Simulation summary

| formula | space group | case | method | V/N [A^3/atom] | expt. |
|---|---|---|---|---|---|
| SiSn | P-6m2 | at 2 GPa | r2SCAN-L | 26 | - |
| CdBe3STe3 | R3m | - | PBEsol+U+SOC | 23 | - |
| Sc2PbSnO6 | R3 | biaxial ε_∥ = +3%, (0001) plane | SevenNet-l3i5 (machine-learned potential) | 14 | - |
| RbMg4Sb3 | P4/mmm | pressure: 2 GPa | rSCAN | 29 | - |
| ScGe | P21/m | - | r²SCAN | 19 | - |
| ZrPtGeSi | Pmn21 | - | r2SCAN+SOC | 17 | - |
| Ba3SrTa2O9 | P-3m1 | - | r²SCAN | 16 | Ba3SrTa2O9 (P63/mmc): volume = 16.34 Å³/atom (diffraction) |
| Ca2LaN2 | C2/m | - | HSE06 | 22 | - |